Calculated properties

Formula, Space group, Case, Functional, Remark, Result, expt.
GaAgZn2Sr, I4mm, -, DFT-PBEsol, -, formation energy -0.27 eV per atom, -
Ba2MgS3, Immm, -, DFT-PBEsol, -, theoretical smallest direct gap 2.044 eV, -
Zn5MgS2Se2Te2, P1, -, DFT-r2SCAN, doubtful, hole mass (harmonic mean over directions) 0.345 m_e, -
Al3In2As3P2, Imm2, -, DFT-PBEsol, -, hole mass (harmonic mean over directions) 0.204 m_e; shear modulus (Hill average) 35.84 GPa; Young's modulus (Hill average) 91.89 GPa; Poisson's ratio (Hill average) 0.282; Vickers hardness (empirical estimate) 5.411 GPa, -
PtRh2Ru, I-4m2, -, DFT-HSE06, -, formation energy 0.02 eV per atom, -
zinc selenide (ZnSe), R3m, -, DFT-PBEsol, without LO-TO splitting, highest zone-center phonon frequency 235 cm⁻¹, "ZnSe (zinc blende, F-43m): highest zone-centre phonon 205 cm⁻¹ (powder, 300 K, Raman scattering)"
Mg2YbSb2, P-3m1, -, DFT-PBEsol, without LO-TO splitting, highest zone-center phonon frequency 240 cm⁻¹, -
NiIrMnV, Pmmm, "uniaxial strain ∥ [100]: +2%, transverse dimensions constant", DFT-r2SCAN, doubtful, lowest optical phonon at the zone centre (negative if imaginary) 144.6 cm⁻¹, -
Ag6SrF8, R-3, -, DFT-r2SCAN, doubtful: it relaxed to a cell whose proportions differ from the given one's by over 8%, elastic constant C13 59.39 GPa; elastic constant C33 61.51 GPa; elastic constant C44 17.35 GPa; Poisson's ratio (Hill average) 0.448; longitudinal speed of sound in a polycrystal 3.344 km/s; transverse speed of sound in a polycrystal 1.025 km/s, -
Ga2GeTe4, C2/m, at the lattice parameters of Sc2GeTe4, DFT (LDA), -, theoretical band gap 0.00 eV, -
W10ScY, C2/m, -, r²SCAN+SOC, -, density of states within about 0.4 eV of the Fermi level 0.601 states/eV per atom, -
W5Ta2, R-3m, -, PET-OMAD-S (machine-learned potential), -, lowest optical phonon at the zone centre (negative if imaginary) 120.4 cm⁻¹, -
Pb2Tl2S3, C2/m, "(001) biaxial strain, ε = -2%", BEEF-vdW, -, volume 30.9 Å³ per atom, -
chromium diarsenide (CrAs2), P-6m2, -, DFT-HSE06, -, formation energy 0.29 eV per atom, -
Sc2GaAl2N5, I-4m2, -, DFT-r2SCAN, -, formation energy -1.42 eV per atom, -
SrPdAuSi2, I-4m2, -, r²SCAN+SOC, -, volume 19.0 Å³ per atom, -
Ga5PAs3Sb, R3m, -, PET-OMat-S+D3(BJ) (machine-learned potential), -, shear modulus (Hill average) 37.80 GPa; Young's modulus (Hill average) 94.57 GPa; elastic constant C11 119.1 GPa; elastic constant C12 37.77 GPa; elastic constant C13 30.88 GPa; elastic constant C33 132.3 GPa, -
NiB4, R-3m, -, SG4, -, density of states within about 0.2 eV of the Fermi level 0.171 states/eV per atom; shear modulus (Hill average) 165.5 GPa; Young's modulus (Hill average) 411.0 GPa; elastic constant C11 408.7 GPa; elastic constant C12 140.0 GPa; elastic constant C13 192.2 GPa, -
Pt7Te, Fm-3m, -, DFT (LDA), -, theoretical band gap 0.00 eV, -
PbZn4Te2Se3, Cm, -, rev-vdW-DF2, -, formation energy -0.49 eV per atom, -
NiPdGe, P4/nmm, under uniaxial strain of +1% in the [110] direction, r²SCAN+rVV10, -, volume 13.4 Å³ per atom, -
MnMo2Fe, F-43m, -, DFT-r2SCAN, -, lowest optical phonon at the zone centre (negative if imaginary) 199.3 cm⁻¹, -
barium thiosilicate (Ba2SiS4), Ama2, -, DFT-r2SCAN, -, theoretical smallest direct gap 3.705 eV, -
PdSi2, Fm-3m, -, DFT-PBEsol, -, volume 15.9 Å³ per atom, -
CuKO, Cmcm, -, N12, doubtful, hole mass (harmonic mean over directions) 0.930 m_e, -
3C-silicon carbide, -, -, AFQMC, -, volume 10.4 Å³ per atom, volume 10.35 Å³/atom (diffraction)
Hf2Sc2O7, C2/m, -, DFT-PBEsol, -, formation energy -3.43 eV per atom, -
TiSr2O3F2, P4/nmm, -, SevenNet-l3i5 (machine-learned potential), -, formation energy -3.40 eV per atom, -
ScAlGe, P-62m, -, DFT-PBEsol, -, density of states within about 0.2 eV of the Fermi level 0.416 states/eV per atom; shear modulus (Hill average) 52.93 GPa; Young's modulus (Hill average) 133.2 GPa; elastic constant C11 164.7 GPa; elastic constant C12 66.47 GPa; elastic constant C13 58.20 GPa, -
TiWAl, Fmm2, -, SOGGA, -, density of states within about 0.2 eV of the Fermi level 0.828 states/eV per atom, -
Cs2SeF2Cl4, I4/mmm, -, WC, -, formation energy -1.58 eV per atom, -
calcium thioaluminate (CaAl2S4), I422, -, PBEsol+SOC, -, volume 21.2 Å³ per atom, -